{"formula": "Co3Al2", "sg": "R-3m", "xc": "MACE-MPA-0 (machine-learned potential)", "ΔE_f [eV per atom]": -0.24}
{"formula": "Sc2Si4O11", "sg": "P-1, No. 2", "case": "external pressure of 3 GPa", "xc": "G0W0+BSE", "binding energy E_b of the lowest-energy direct exciton [eV]": 1.649, "E_opt (first bright exciton) [eV]": 6.391, "index of refraction at 589 nm (excitons included)": 1.622}
{"formula": "K2NiF4-type Ca2GeO4", "sg": "I4/mmm", "case": "+1.5% biaxial strain in the (100) plane", "xc": "PBEsol", "strong-absorption onset (α = 10 μm⁻¹) [eV]": 4.498, "optical reflectivity at a wavelength of 589 nm [%]": 12.44, "index of refraction at 589 nm": 2.090, "optical extinction coefficient at a wavelength of 589 nm": 0.000, "index of refraction at 193 nm": 2.402, "optical extinction coefficient at a wavelength of 193 nm": 0.990}
{"formula": "Ga4In3P5As2", "sg": "R3m, No. 160", "case": "(0001) plane strained biaxially by +3%", "xc": "PET-MAD-S 1.6 (machine-learned potential)", "E_strained − E_unstrained [meV/atom]": 18.07, "avg. in-plane stress (+ = tension) [GPa]": 3.970}
{"formula": "NbSe2", "sg": "P6_3/mmc, No. 194", "xc": "rev-vdW-DF2", "D(E) averaged from about 0.4 eV below to about 0.4 eV above E_F [states/eV per atom]": 0.619}
{"formula": "CaCo2Sn7", "sg": "I4/mmm, No. 139", "xc": "PBEsol", "bulk modulus B_0 [GPa]": 75}
{"formula": "Sr4Sb2S", "sg": "I4/mmm", "xc": "HSE06", "calculated minimum direct energy gap [eV]": 1.490, "directionally averaged hole effective mass (harmonic mean) [mₑ]": 0.337}
{"formula": "SnGeSi4N8", "sg": "I-4, No. 82", "xc": "BEEF-vdW", "ΔE_f [eV per atom]": -0.54}
{"formula": "ZrCoAs", "sg": "P4/nmm, No. 129", "xc": "r2SCAN", "D(E) averaged from about 0.2 eV below to about 0.2 eV above E_F [states/eV per atom]": 0.718}
{"formula": "Ni3C", "sg": "R-3c, No. 167", "xc": "LDA", "D(E) averaged from about 0.2 eV below to about 0.2 eV above E_F [states/eV per atom]": 0.662}
{"formula": "TiMnRh2", "sg": "P4/mmm, No. 123", "xc": "PBEsol", "remark": "not the ground state", "average electron speed at the Fermi level [10⁵ m/s]": 3.451, "maximum local spin moment [μB]": 3.410, "magnetocrystalline anisotropy energy (MAE, easy axis positive) [meV/atom]": 0.009, "MCA energy density (+ easy axis, − easy plane) [MJ/m³]": 0.102, "orbital moment of the most magnetic element [μB]": 0.022}
{"formula": "Co3PdPt2", "sg": "Amm2, No. 38", "case": "alternating spin-up and spin-down (110) planes", "xc": "PBEsol", "magnetic moment per atom [μB/atom]": 0.00}
{"formula": "KLiNb2O6", "sg": "Amm2", "xc": "LDA", "directionally averaged hole effective mass (harmonic mean) [mₑ]": 1.564}
{"formula": "Cd2Zn3S3Te2", "sg": "R3m, No. 160", "xc": "PBEsol", "directionally averaged hole effective mass (harmonic mean) [mₑ]": 0.210}
{"formula": "La3SeO3", "sg": "R-3, No. 148", "case": "cell parameters taken from La3SO3", "xc": "r2SCAN", "calculated minimum direct energy gap [eV]": 0.518}
{"formula": "CsK2MnSe4", "sg": "I-42m, No. 121", "case": "parallel spins", "xc": "r2SCAN", "maximum local spin moment [μB]": 2.342}
{"formula": "Be6CdHgTe8", "sg": "F-43m, No. 216", "xc": "MACE-MPA-0 (machine-learned potential)", "remark": "without LO-TO splitting", "highest Γ-point phonon frequency [1/cm]": 485}
{"formula": "C8H10N2O6", "sg": "P1", "case": "+1.2% uniaxial strain along [100]", "xc": "r²SCAN+D3(BJ)", "calculated band gap E_g [eV]": 3.07}
{"formula": "ThMn2Si2", "sg": "I4/mmm, No. 139", "case": "up-up-down magnetic order", "xc": "PBEsol", "V/N [A^3/atom]": 16.0, "experiment": "ThMn2Si2 (I4/mmm): volume 16.70 Å³/atom (diffraction)"}
{"formula": "Co5AgCu", "sg": "I4mm, No. 107", "xc": "EAM (force field)", "remark": "without LO-TO splitting", "highest Γ-point phonon frequency [1/cm]": 299}
{"formula": "In2Al5P5As2", "sg": "R3m, No. 160", "xc": "MACE-MPA-0 (machine-learned potential)", "elastic constant C44 [GPa]": 30.93, "ν (Hill average)": 0.309, "Vickers hardness (empirical model) [GPa]": 5.470, "longitudinal sound velocity v_l (polycrystalline) [km s⁻¹]": 6.167, "speed of sound (shear waves, polycrystal) [km s⁻¹]": 3.243, "elastic Debye temperature θ_D [K]": 379.4}
{"formula": "NpIr2Si2", "sg": "P4/nmm, No. 129", "case": "+0.75% axial strain in the [001] direction", "xc": "vdW-DF-cx", "remark": "not the ground state", "magnetic moment per atom [μB/atom]": 0.68}
{"formula": "ordered ZnS0.2Te0.8", "sg": "Imm2, No. 44", "xc": "r2SCAN", "calculated minimum direct energy gap [eV]": 1.491}
{"formula": "V2WC2", "sg": "Cmc2_1, No. 36", "xc": "r2SCAN", "ΔE_f [eV per atom]": -0.41}